First-principles data

* tellurium tetrachloride [#15]: DFT (r2SCAN) atomic volume 32.0 Å3/atom [experiment: volume 29.59 Å³/atom (173 K, diffraction)]
* sodium metasilicate [#36]: PBE+D3 atomic volume 12.8 Å3/atom [experiment: volume 12.58 Å³/atom (diffraction)]
* Pb₃BiP₃O₁₂ [#9]: revTPSS atomic volume 15.0 Å3/atom
* silver(I) molybdate [#227]: RPBE atomic volume 16.0 Å3/atom [experiment: volume 14.45 Å³/atom (298 K, diffraction)]
* 1T-titanium ditelluride: revPBE (remark: it relaxed far from the starting structure) atomic volume 41.7 Å3/atom [experiment: volume 26.76 Å³/atom (diffraction)]
* InZr₂C MAX phase: r2SCAN+D3 atomic volume 18.1 Å3/atom
* carbon [#227]: r2SCANh atomic volume 5.6 Å3/atom [experiment: volume 5.67 Å³/atom (323 K, diffraction)]
* CdI2-type germanium diiodide: r2SCAN+D4 atomic volume 36.2 Å3/atom [experiment: GeI2 (P-6m2): volume 32.94 Å³/atom (diffraction)]
* KV₂O₁₃I₃ [#46]: PBE+D3 atomic volume 14.9 Å3/atom [experiment: volume 15.30 Å³/atom (293 K, diffraction)]
* BaNd2Ti3O10 [P21/m]: HSE06+D3 (remark: it relaxed far from the starting structure) atomic volume 12.7 Å3/atom [experiment: volume 12.99 Å³/atom (diffraction)]
* B2 TiCo [Pm-3m]: RPBE atomic volume 13.7 Å3/atom
* manganese metasilicate clinopyroxene: r2SCAN+U atomic volume 11.5 Å3/atom [experiment: volume 11.39 Å³/atom (diffraction)]